DFT results

According to a Pourbaix diagram (r2SCAN+rVV10, with tabulated energies of ions and oxides), monoclinic Co3PdTe8 (#12) (pH: 0) has a Gibbs free energy relative to the stable Pourbaix phases at 0 V and pH 0 of 0.08 eV per atom, a fraction of non-O, non-H atoms dissolved or released as gas at pH 0 and 0 V of 25 % and a volume ratio of oxygen-containing solid products to the parent phase at pH 0 and 0 V of 0.0.